| compound | symmetry | case | functional | remark | result | experimental value |
|---|---|---|---|---|---|---|
| K6OTe2 | Fm-3m | - | N12 | - | ΔHf -0.89 eV per atom | - |
| Sc4Ni3PtSb4 | P-43m | - | r2SCAN | - | D_calc 7.371 g/cc; average nearest-neighbour interatomic distance 2.655 angstrom; unit cell dimension a 6.161 angstrom; average bond length from Pt to its 8 closest atoms 2.717 angstrom; average bond length from Ni to its 8 closest atoms 2.652 angstrom | - |
| HfAuCu4 | F-43m | - | r2SCAN | - | softest optical mode frequency at q = 0 (negative if unstable) 102.1 1/cm | - |
| Pt3STe3Se2 | R3 | - | optB88-vdW | - | elastic stiffness c33 44.02 GPa; elastic stiffness c44 25.88 GPa; highest phonon frequency at q = 0 for the cell used in the calculation 251.3 1/cm; Poisson's ratio νH in the Hill approximation 0.262 | - |
| GaSb2O4Br | P4/mmm | - | PBEsol | - | softest optical mode frequency at q = 0 (negative if unstable) -91.37 1/cm; mean high-frequency relative permittivity 6.859; strong-absorption onset (α = 10 μm⁻¹) 2.873 eV; R at 589 nm 24.58 %; n(589 nm) 2.964; extinction coefficient at 589 nm 0.075 | - |
| Ti3MoNi2 | P4/mmm | - | r2SCAN | - | density of states N(E) averaged over approximately EF ± 0.2 eV 1.074 states/eV per atom; Drude plasma energy ħω_p averaged over directions 4.394 eV; in-plane Drude plasma frequency 4.653 eV; free-carrier plasma energy in the c direction 3.825 eV; (ρλ)_avg over directions 8.648 10⁻¹⁶ Ω m²; bulk resistivity × MFP, basal plane 7.347 10⁻¹⁶ Ω m² | - |
| BaSnSSe | Pmm2 | - | PBEsol | - | softest optical mode frequency at q = 0 (negative if unstable) -64.46 1/cm | - |
| Ba2As | I4/mmm | +3% (100) biaxial strain | PBEsol | - | density of states N(E) averaged over approximately EF ± 0.2 eV 0.633 states/eV per atom; strain energy 14.88 meV per atom; average in-plane stress (σxx + σyy)/2 (tensile > 0) 2.083 GPa | - |
| Mg7S2Se3Te2 | R3m | -1% biaxial strain in the (0001) plane | r2SCAN | - | softest optical mode frequency at q = 0 (negative if unstable) 24.27 1/cm | - |
| HfPdCuSn | F-43m | - | PBEsol | - | softest optical mode frequency at q = 0 (negative if unstable) 112.7 1/cm | - |
| TiAu2Cu | P4/mmm | - | r2SCAN | - | ΔHf -0.29 eV per atom | - |
| WPt2Cu | P4/mmm | +0.75% (100) biaxial strain | r2SCAN | - | theoretical bandgap 0.00 eV | - |
| Nb6Pt3CuNi2 | C2/m | - | PET-OMAD-S (machine-learned potential) | - | V/N 15.0 Å3/atom | - |
| Al3Ge | Pm-3m | - | r2SCAN | - | ΔHf 0.17 eV per atom | - |
| Nb4InC2S | P-6m2 | - | r²SCAN-L | - | V/N 14.9 Å3/atom | - |
| cubic AlAs | - | - | PBEsol | - | average lattice thermal conductivity at 300 K 72.55 W m⁻¹ K⁻¹; direction-averaged lattice contribution to the thermal conductivity at 300 K with every element isotopically pure 72.55 W m⁻¹ K⁻¹ | thermal conductivity = 91 W/(m K) (300 K, handbook value) |
| fcc Pd | - | - | HSE06 | - | density of states N(E) averaged over approximately EF ± 0.2 eV 1.497 states/eV per atom; mean Fermi velocity ⟨vF⟩ 3.741 10⁵ m/s | - |
| NbWTiC3 | P3m1 | - | PET-MAD-S 1.6 (machine-learned potential) | - | compression modulus 198 GPa | - |
| Al3As2Sb | Imm2 | +4.5% biaxial strain in the (010) plane, other dimensions held | PBEsol | - | theoretical smallest direct gap 0.741 eV | - |
| Au3Ag | I4/mmm | - | r2SCAN | - | density of states N(E) averaged over approximately EF ± 0.2 eV 0.262 states/eV per atom; mean Fermi velocity ⟨vF⟩ 12.86 10⁵ m/s; Drude plasma energy ħω_p averaged over directions 8.318 eV; in-plane Drude plasma frequency 8.221 eV; free-carrier plasma energy in the c direction 8.508 eV; (ρλ)_avg over directions 9.678 10⁻¹⁶ Ω m² | - |
| In5Sn | C2/m | - | SevenNet-l3i5 (machine-learned potential) | - | GH 1.92 GPa; Young's modulus (Voigt–Reuss–Hill average) 5.65 GPa; Poisson's ratio νH in the Hill approximation 0.474; isotropic aggregate VP 2.377 km/s; transverse sound velocity vt of the polycrystalline aggregate 0.526 km/s; Debye temperature from elastic wave velocities 59.15 K | - |
| Lu2Ge2O7 | C2/m | keeping the Lu2Si2O7 lattice | PBEsol | without LO-TO splitting | highest Γ-point phonon frequency 1006 1/cm | - |
| Ni2Ge | P6_3/mmc | (0001) plane strained biaxially by +2%, remaining dimensions unchanged | r2SCAN | without LO-TO splitting | highest Γ-point phonon frequency 264 1/cm | - |
| AgMn2GaSe4 | I-42m | - | PET-OMat-S+D3(BJ) (machine-learned potential) | not the ground state; without LO-TO splitting | highest Γ-point phonon frequency 242 1/cm | - |
| TaIrRhAl | I-4m2 | - | r2SCAN | - | unit cell dimension a 4.053 angstrom; unit cell dimension c 7.232 angstrom; D_calc 14.06 g/cc; average nearest-neighbour interatomic distance 2.716 angstrom | - |
| BaSe | P6_3/mmc | - | PET-OMAD-S (machine-learned potential) | without LO-TO splitting | highest Γ-point phonon frequency 147 1/cm | BaSe (Fm-3m): highest zone-centre phonon = 100 cm⁻¹ (infrared reflection TO mode) |
| ordered Hf0.25Zr0.75N | Pmmm | - | r2SCAN | - | unit cell dimension a 3.227 angstrom; lattice parameter b 4.569 angstrom; unit cell dimension c 6.472 angstrom; D_calc 8.844 g/cc; average nearest-neighbour interatomic distance 2.265 angstrom | - |
| wurtzite CdSe | P6_3mc | -1.5% strain applied along the [11-20] axis | r2SCAN | doubtful | εs 9.8 | unstrained CdSe (hexagonal, P63mc): static permittivity = 10.6 (298 K) |
| CdZn3Se3Te | Cm | +3% strain applied along the [001] axis | PBEsol | - | V/N 25.4 Å3/atom | - |
| In6WO12 | R-3 | - | HSEsol | - | V/N 12.0 Å3/atom | volume = 12.19 Å³/atom (diffraction) |
| Pd2Ga3 | P-3m1 | - | r2SCAN | - | ΔHf -0.54 eV per atom | - |
| CoSn2 | Fm-3m | - | r²SCAN+rVV10+SOC | - | density of states N(E) averaged over approximately EF ± 0.2 eV 0.538 states/eV per atom; mean Fermi velocity ⟨vF⟩ 5.923 10⁵ m/s | - |